| Formula | Symmetry | Case | Functional | Result | observed |
|---|---|---|---|---|---|
| Th2HfNbSb2 | Immm, #71 | - | DFT-r2SCAN | mass density 10.41 g/cm³; E_compound − E_competing phases 81 meV atom⁻¹; crystal binding energy relative to isolated atoms 5.62 eV atom⁻¹; N(E_F) 0.56 per eV per atom | - |
| Sr2LaTaO6 | P1, #1 | - | DFT-HSE06 | calculated energy gap 5.34 eV | - |
| FeAl2 | Fd-3m, #227 | - | DFT-r2SCAN | highest magnetic moment on any atom 1.77 μB; net magnetization 0.00 T; abs(P(E_F)) 0.00 %; energy gain of the FM state over the most stable alternative spin configuration -157 meV per magnetic atom | - |
| InMoO3 | Pnma, #62 | - | r²SCAN+U | ΔE_f -1.86 eV atom⁻¹ | - |
| CaMn2GeN4 | Pc, #7 | - | DFT-r2SCAN | highest magnetic moment on any atom 3.55 μB; net magnetization 0.00 T; energy gain of the FM state over the most stable alternative spin configuration -82 meV per magnetic atom | - |
| ZnMn3O4 | I-42m, #121 | - | DFT-r2SCAN | ΔE_f -1.82 eV atom⁻¹ | - |
| MnAl2VSe5 | Pm, #6 | - | DFT-r2SCAN | bulk modulus B_0 28 GPa | - |
| YNi2Au3 | Pca21, #29 | - | DFT-r2SCAN | magnetic moment 0.00 μB per atom | - |
| Ta2PdSe6 | C2/m, #12 | - | DFT-HSE06 | calculated energy gap 0.00 eV | band gap 0 eV (a metal, no gap) |
| germanium | - | - | DFT-HSE06 | calculated energy gap 0.77 eV | - |
| Ac2O2Se | P63/mmc, #194 | - | r²SCAN+rVV10 | ΔE_f -3.37 eV atom⁻¹ | - |
| Be4As2S | P3m1, #156 | - | diffusion Monte Carlo on cohesion (with LDA's fixed nodes, against r²SCAN+rVV10) | DMC correction to E_coh -0.38 eV atom⁻¹ | - |
| Cr2Ru3Al(0001) slab | P-3m1, #164 | - | DFT-r2SCAN | γ_surf 2.84 J/m² | - |
| SmBe2ScS5 | Amm2, #38 | - | r²SCAN+rVV10 | V/N 18.3 Å³ per atom | - |
| LiAlHO | Pm, #6 | no spin | r²SCAN+rVV10 | mass density 2.19 g/cm³; crystal binding energy relative to isolated atoms 4.22 eV atom⁻¹; N(E_F) 0.036 per eV per atom | - |
| Ti2Si2O7 | P21/c | double counting: following, bands: r2scan, kelvin: 600 | r²SCAN+DMFT at 600 K, paramagnetic | DMFT long-time local moment along one axis in the paramagnetic state, maximum over sites 0.99 μB | - |